cubic boron antimonide(1 1 0) slab, slab thickness = 3.7 Å by RPBE => computed smallest direct gap 1.742 eV
delafossite CuO2Y (space group R-3m) by DFT-HSE06 => computed smallest direct gap 4.253 eV
Al2GaIn3N6 (space group Cm) by DFT-r2SCAN => computed smallest direct gap 1.039 eV
CuPt-ordered GaAlAs2 (space group R3m), (11-20) surface, 4.1 Å film by DFT-HSE06 => computed smallest direct gap 2.582 eV
Mg2SSe (space group P3m1) by DFT-HSE06 => computed smallest direct gap 3.659 eV
zinc-blende aluminium antimonide(1 1 0) slab, slab thickness = 8.8 Å by HSE06@PBE => computed smallest direct gap 1.856 eV; vs expt.: bulk AlSb (F-43m): smallest direct gap = 2.21 eV (298 K)
BeS3SeZn3(11-20) slab (space group P3m1), slab thickness = 5.6 Å by DFT-PBEsol => computed smallest direct gap 2.635 eV
O7Sc2SiTi (space group Cm) by DFT-HSE06 => computed smallest direct gap 5.958 eV
GeSSe (space group P3m1), sheet, 1L by DFT-HSE06 => computed smallest direct gap 1.483 eV
beta-tellurium(IV) oxide, sheet, 2-layer-thick film by DFT-r2SCAN => computed smallest direct gap 2.663 eV; vs expt.: TeO2 (Pbca): band gap = 3.7 eV (nanostructure, 2 layers)
SrF2 (strontium difluoride), (111) film, thickness ≈ 10 Å by revPBE => computed smallest direct gap 6.587 eV
MgGeN2 (magnesium germanium nitride) (space group P3m1), (11-20) surface plane, slab thickness = 9.6 Å by HSE06@PBE => computed smallest direct gap 1.985 eV; vs expt.: MgGeN2 (Pna21): band gap = 4.28 eV (film, optical transmittance)
Sr2CN2Cl2 (space group C2/m), (010) surface, 6.3 Å film by revPBE+D3(BJ) => computed smallest direct gap 3.083 eV
antifluorite disodium selenide(1 1 0) slab (space group Fm-3m), slab thickness = 19.4 Å by HSE06@PBE => computed smallest direct gap 2.842 eV
LiCuHBr (space group R3m), (11-20) surface, 5.6 Å film by GLLB-SC => computed smallest direct gap 4.600 eV
diamond cubic Si (space group Fd-3m), (111) surface, 9.5 Å film, hydrogen-capped by HSEsol => computed smallest direct gap 2.485 eV; vs expt.: bulk Si (Fd-3m): smallest direct gap = 3.4 eV (298 K, at Γ)